Calculated properties

[PBE] rhombohedral GeMgN2 (R-3m), +3% (0001) biaxial strain: calculated min. direct gap = 2.158 eV; vs measured: GeMgN2 (Pna21): band gap = 4.28 eV (film, optical transmittance)